We ran DFT (r2SCAN) on rhombohedral GaZn2La4 (space group No. 166) and found that its elastic modulus C33 is 80.50 GPa, its elastic modulus C44 is 12.69 GPa, its ν_VRH is 0.334, its vL (polycrystal) is 3.100 km/s, its aggregate shear-wave velocity VS is 1.549 km/s and its Debye temperature from elastic constants is 168.5 K.

We ran DFT-PBEsol on tetragonal Hf4CN (space group No. 109) and found that its bulk modulus K is 196 GPa.

When cubic SiCl4 (space group No. 217) (P = 1 GPa) is calculated with r²SCAN+D3(BJ), the V/N is 28.9 Å3/atom.

We ran DFT-PBEsol on rhombohedral Ga4C3 (space group No. 166) and found that its elastic modulus C33 is 258.4 GPa, its elastic modulus C44 is 89.91 GPa, its ν_VRH is 0.218, its vL (polycrystal) is 6.816 km/s, its aggregate shear-wave velocity VS is 4.093 km/s and its Debye temperature from elastic constants is 584.6 K.

When monoclinic C6H18BGaO (space group No. 14) (P = 1 GPa) is calculated with r²SCAN+D3(BJ)-ATM (remark: doubtful: the cell isn't fully relaxed), the V/N is 7.8 Å3/atom. Experimentally, C6H18BGaO (P21/c) at ambient pressure has a volume of 9.26 Å³/atom (190 K, diffraction).

When monoclinic Sc2SnSe2Te2 (space group No. 5) (Imm2 ordering) is calculated with hybrid DFT (HSE06), the calculated band-gap energy is 0.64 eV.

We ran DFT (r2SCAN) on TiCoNi2Ge2 (space group P4mm) and found that its formation energy is -0.29 eV per atom.

When Li2Ta2SeTe3 (space group P3m1) (at 4 GPa) is calculated with DFT-PBEsol, the calculated smallest valence-to-conduction band gap at the same k-point is 1.018 eV.

We ran DFT (r2SCAN) on Fe6Pt5Ni (space group Immm) (+2% biaxial strain in the (100) plane) and found that its V/N is 13.7 Å3/atom.

When rhombohedral TiSe2 (space group No. 166) is calculated with HSE06+D3(BJ), the V/N is 22.2 Å3/atom. Measurements on TiSe2 (P-3m1) find a volume of 21.60 Å³/atom (diffraction).

When orthorhombic InAlGa4Y2N8 (space group No. 38) is calculated with LAK (remark: doubtful), the harmonic average of the effective mass of holes over crystal directions is 2.341 m₀.

We ran DFT (r2SCAN) on orthorhombic ordered Ta0.5Nb0.5W (space group No. 47) ((001) in-plane biaxial strain of +3%) and found that its maximum first-shell W–neighbour separation r_max is 2.873 Å and its lattice strain Δd/d0 of the (001) planes is -3.363 %.

When RbIrBiO6 (space group P312) is calculated with vdW-DF-C09 (remark: doubtful: it includes the strain energy of another functional's geometry), the formation energy is -1.12 eV per atom.

When YbNi2As2 (space group I4/mmm) (-1% biaxial strain in the (100) plane) is calculated with DFT-PBEsol, the strain energy is 2.250 meV atom⁻¹ and the average in-plane stress (tensile positive) is -2.358 GPa.

We ran rMS-RPBEl on hexagonal Rh6NdGe4 (space group No. 187) (remark: 4f levels left out) and found that its calculated band-gap energy is 0.00 eV.

We ran DFT-PBEsol on hexagonal CuVO2 (space group No. 194) and found that its volumetric mass density is 6.148 g cm⁻³, its mean NN distance is 1.893 Å, its lattice parameter a is 2.739 Å, its lattice parameter c is 12.18 Å and its mean bond length between the V site and its 6 nearest neighbours is 1.972 Å.

When cubic AuNa3Te2 (space group No. 214) is calculated with DFT (r2SCAN), the calculated smallest valence-to-conduction band gap at the same k-point is 2.599 eV.

We ran hybrid DFT (HSE06) on GaInO3 II (shear strain of +2.25% between the [11-20] and [0001] directions) and found that its calculated smallest valence-to-conduction band gap at the same k-point is 3.504 eV, its strain energy is 1.839 meV atom⁻¹ and its shearing stress is 2.279 GPa. Experiment gives unstrained GaInO3 (β-Ga2O3 type, C2/m) a band gap of 3.3 eV (approximate).

We ran DFT-PBEsol on orthorhombic CdCu2SiS4 (space group No. 31) (P = 5 GPa) and found that its median optical transition energy E_med is 5.289 eV.

When hexagonal SnSe (space group No. 194) is calculated with RPA@r²SCAN (remark: doubtful: it includes the strain energy of another functional's geometry), the relative total energy (I4/mmm phase taken as zero) is 44.57 meV atom⁻¹.

When trigonal Pt4SnS3Se7 (space group No. 156) (-2.25% (0001) biaxial strain, out-of-plane dimension fixed) is calculated with HSE06+D3, the calculated smallest valence-to-conduction band gap at the same k-point is 1.249 eV, the strain energy is 16.09 meV atom⁻¹ and the average in-plane stress (tensile positive) is -5.601 GPa.

We ran DFT (r2SCAN) on In3AlP2Sb2 (space group Pm) and found that its formation energy is -0.28 eV per atom.

When rhombohedral C3Ge12Si (space group No. 160) is calculated with optPBE-vdW, the density of electronic states g(E) within roughly 0.4 eV on either side of the Fermi level is 0.101 states/eV per atom.

We ran rVV10 on monoclinic Sn3O4 (space group No. 14) and found that its bulk modulus K is 40 GPa.